Computed values

## AcRu2C2 (space group Fddd), (111) surface
RPBE results
E_a(CO(g) dissociative adsorption, RPBE): 0.14 eV
dissociation barrier of adsorbed CO (RPBE): 1.61 eV
RPBE transition-state energy for CO dissociation: 0.14 eV
adsorption energy of intact CO (RPBE): -1.46 eV
RPBE energy of CO fragments coadsorbed on neighboring sites: -0.59 eV

## As7 La2 Pa6 (space group No. 225), (111) surface plane
r²SCAN results
γ_surf: 1.46 J/m^2

## Ac1 P1 Pt1 (space group No. 194)
r²SCAN results
formation energy from the elements: -1.49 eV/atom

## Na1 O6 Ra3 Sb1 (space group No. 167), ion: Mn4+
a hybrid's calculation of manganese's light (HSE06 ΔSCF on r2SCAN+U's structure, scaled to measurement) results
²E → ⁴A₂ transition energy of Mn⁴⁺: 1.89 eV

## Cs2 Pt3 Si4 (space group No. 72), spin-restricted
r2SCAN+rVV10 results
volume per atom: 25.7 Å3/atom

## ZnTe:Li ([Li] = 10^19 cm⁻³, growth temperature 1000 °C, anion share 1)
HSE (33% exact exchange) defect energies in mass action results
log10 of the hole concentration in cm⁻³: 19.00
base-10 logarithm of the equilibrium solubility in cm⁻³: 20.47
dopant chemical potential relative to saturation: -0.439 eV

## Cs1 Li3 Pt6 (space group No. 189)
r²SCAN results
volume per atom: 19.6 Å3/atom

## F8 Pb1 Th1 (space group No. 18)
r2SCAN+rVV10 results
theoretical bandgap: 2.24 eV

## Ca2AsCl (space group R-3m)
r2SCAN+rVV10 results
volumetric mass density: 3.03 g/cm³
energy above the convex hull of competing phases: 24 meV/atom
energy of cohesion: 4.15 eV/atom

## Ba1 H3 Na1 (space group No. 74)
HSE results
theoretical min. direct gap: 3.42 eV

## B7 Na3 O12 (space group No. 220)
r²SCAN results
volume per atom: 9.5 Å3/atom
measured: B7 Na3 O12 (P-1): volume 10.55 Å³/atom (diffraction)

## Na4Sn2Si3O12 (space group R-3c)
DD-r2SCANH with spin-orbit coupling results
DD-r2SCANH minimum direct gap minus fundamental gap: 0.00 eV

## O6 Re1 Ta1 (space group No. 148), (10-11) surface plane
r2SCAN+rVV10 results
remark: may be polar
γ_surf: 1.24 J/m^2

## LaNi2Si2 (space group I4/mmm)
r2SCAN+rVV10 results
volume per atom: 16.1 Å3/atom

## BaAlGe (space group P-6m2), (10-12) surface
r2SCAN+rVV10 results
γ_surf: 0.93 J/m^2

## O1 Se1 Sr1 Zn1 (space group No. 186)
r2SCAN, with faces that a learned potential relaxed and DFT didn't results
nanoparticle formation energy ΔE_f at a size of 5 nm, using slab models relaxed only with a machine-learned interatomic potential: -1.862 eV/atom